## K3Pu2TiS6 in C2/m
DFT (r2SCAN) results
minimum titanium–sulfur bond distance d_min: 2.58 Å
minimum plutonium–sulfur bond distance d_min: 2.79 Å
minimum potassium–sulfur bond distance d_min: 3.14 Å

## tetragonal cesium azide in I4/mcm
DFT (r2SCAN) results
bulk elastic modulus: 18 GPa
measured: bulk modulus 18 GPa (powder, 295 K, synchrotron XRD in a diamond anvil cell)

## Zr2TiAuO in P4/mmm
DFT (r2SCAN) results
maximum integrated spin magnetization within an atomic sphere: 0.80 μ_B

## LiZnF4 in P2_1/c
DFT (r2SCAN) results
net spin moment: 0.2 μ_B/atom